First-principles data

formula & symmetry & case & method & remark & cell volume per atom [Å³ per atom] & experiment \\
\hline
tetragonal BaMg$_{2}$LaFe & No. 123 & - & r²SCAN & - & 28.7 & - \\
rhombohedral MnCo$_{2}$Zn & No. 166 & - & MACE-MPA-0 (machine-learned potential) & not the ground state & 11.9 & - \\
rhombohedral CaAu$_{4}$P$_{2}$ & No. 166 & - & SOGGA & - & 18.0 & - \\
orthorhombic Mn$_{4}$VPtC$_{2}$ & No. 71 & - & MACE-MPA-0 (machine-learned potential) & doubtful: it relaxed to a cell whose proportions differ from the given one's by over 8% & 10.5 & - \\
triclinic C$_{6}$H$_{10}$Br$_{2}$HgN$_{2}$S$_{4}$ & No. 2 & under 3 GPa & HSE06+D3 & - & 12.2 & C6H10Br2HgN2S4 (P-1) at ambient pressure: volume 14.02 Å³/atom (293 K, diffraction) \\
tetragonal Nb$_{4}$CrFe$_{3}$ & No. 123 & - & r²SCAN & doubtful & 14.7 & - \\
CsCl-type barium sulfide & - & under 1.5 GPa & r²SCAN & - & 27.4 & BaS (Fm-3m) at ambient pressure: volume 32.58 Å³/atom (diffraction) \\
monoclinic UHf$_{2}$O$_{6}$ & No. 12 & - & MACE-MPA-0 (machine-learned potential) & - & 14.4 & - \\